hexagonal Ni$_3$SbSn$_2$ [P6/mmm] by PBEsol (remark: without LO-TO splitting) -> top optical phonon 250 cm⁻¹
rhombohedral Ba$_2$ZnSi [R3m] by PBEsol (remark: without LO-TO splitting) -> top optical phonon 293 cm⁻¹
tetragonal IrPt$_4$ [I4/m], +1% axial strain in the [110] direction by PBEsol (remark: without LO-TO splitting) -> top optical phonon 180 cm⁻¹
Sc3GaAlN5 [R3m] by PBEsol (remark: without LO-TO splitting) -> top optical phonon 758 cm⁻¹
Ba2Cu3S5 [Cmmm] by PBEsol (remark: without LO-TO splitting) -> top optical phonon 358 cm⁻¹
MgCd3Hg2S6 [P3m1], +0.8% uniaxial strain along [11-20] by PBEsol (remark: without LO-TO splitting) -> top optical phonon 356 cm⁻¹
monoclinic CoAsS$_4$ [C2/m] by rVV10 (remark: without LO-TO splitting) -> top optical phonon 355 cm⁻¹
orthorhombic Ta$_2$HfSi$_6$ [C222] by PBEsol (remark: without LO-TO splitting) -> top optical phonon 399 cm⁻¹
HfTiCu [I4mm], +3% uniaxial strain along [100], other dimensions held by PBEsol (remark: without LO-TO splitting) -> top optical phonon 236 cm⁻¹
hexagonal Ti$_4$GaSn [P$\bar{6}$m2] by PBEsol (remark: without LO-TO splitting) -> top optical phonon 314 cm⁻¹
Rh2O3(II)-type diindium trioxide, ε$_{biax}$ = +3% in the (001) plane by PBEsol (remark: without LO-TO splitting) -> top optical phonon 596 cm⁻¹ [measured: unstrained In2O3 (cubic bixbyite, Ia-3): highest zone-centre phonon 628 cm⁻¹ (powder, 300 K, Raman scattering)]
tetragonal SrIrCoSi$_2$ [I$\bar{4}$m2] by PBEsol (remark: without LO-TO splitting) -> top optical phonon 414 cm⁻¹
ScGa2AlN4 [I-4] by PET-MAD-S 1.6+D3(BJ) (machine-learned potential) (remark: without LO-TO splitting) -> top optical phonon 692 cm⁻¹
trigonal SnZnS$_2$ [P3m1] by LDA (remark: without LO-TO splitting) -> top optical phonon 331 cm⁻¹
rhombohedral Mg$_2$Hg$_2$ZnSe$_5$ [R3m] by r2SCAN (remark: without LO-TO splitting) -> top optical phonon 313 cm⁻¹
tetragonal TaIr$_2$Cu [I4/mmm], ε$_{biax}$ = +1.6% in the (001) plane by PBEsol (remark: without LO-TO splitting) -> top optical phonon 204 cm⁻¹
tetragonal Ta$_3$Cr [P4/mmm], ε$_{biax}$ = -2% in the (100) plane by HSE06 (remark: without LO-TO splitting) -> top optical phonon 276 cm⁻¹
monoclinic SrSnS$_3$ [C2/m] by HSEsol (remark: without LO-TO splitting) -> top optical phonon 371 cm⁻¹
AuCu4Pd [F-43m] by PBEsol (remark: without LO-TO splitting) -> top optical phonon 368 cm⁻¹
monoclinic MoSnS$_2$Te$_2$ [C2] by PBEsol (remark: doubtful: it relaxed to a cell whose proportions differ from the given one's by over 8%; without LO-TO splitting) -> top optical phonon 464 cm⁻¹
trigonal Ga$_5$AlP$_4$As$_2$ [P3m1], -2% axial strain in the [11$\bar{2}$0] direction by HSE06 (remark: without LO-TO splitting) -> top optical phonon 482 cm⁻¹
AlB2-type yttrium disilicide, +0.8% axial strain in the [0001] direction by LDA (remark: without LO-TO splitting) -> top optical phonon 429 cm⁻¹
wurtzite ZnSe [P63mc], -4.5% biaxial strain in the (10-10) plane by r2SCAN (remark: without LO-TO splitting) -> top optical phonon 243 cm⁻¹ [measured: unstrained ZnSe (zinc blende, F-43m): highest zone-centre phonon 205 cm⁻¹ (powder, 300 K, Raman scattering)]
NbMo5 [Cmmm] by PET-OMat-S (machine-learned potential) (remark: without LO-TO splitting) -> top optical phonon 255 cm⁻¹
Rh2NiIn4 [I4/mmm] by PBEsol (remark: without LO-TO splitting) -> top optical phonon 232 cm⁻¹
tetragonal LuRu$_2$Ga$_2$B [P4/mmm] by SevenNet-l3i5 (machine-learned potential) (remark: without LO-TO splitting) -> top optical phonon 410 cm⁻¹
tetragonal RuPt [P4/mmm] by r2SCAN (remark: without LO-TO splitting) -> top optical phonon 204 cm⁻¹
hexagonal NaAgLiSb [P6$_3$mc] by vdW-DF3-opt1 (remark: without LO-TO splitting) -> top optical phonon 331 cm⁻¹
rhombohedral BaSb$_2$Al$_2$O$_7$ [R32], +1.2% axial strain in the [11$\bar{2}$0] direction by PBEsol (remark: without LO-TO splitting) -> top optical phonon 972 cm⁻¹
orthorhombic TeOCl$_2$ [Pca2$_1$] by rVV10 (remark: without LO-TO splitting) -> top optical phonon 638 cm⁻¹
monoclinic Zn$_2$HgSe$_2$Te [Cm], +2.25% [100]/[010] shear strain by r2SCAN (remark: without LO-TO splitting) -> top optical phonon 211 cm⁻¹
tetragonal Sc$_2$Co [I4/mcm] by HSE03 (remark: without LO-TO splitting) -> top optical phonon 257 cm⁻¹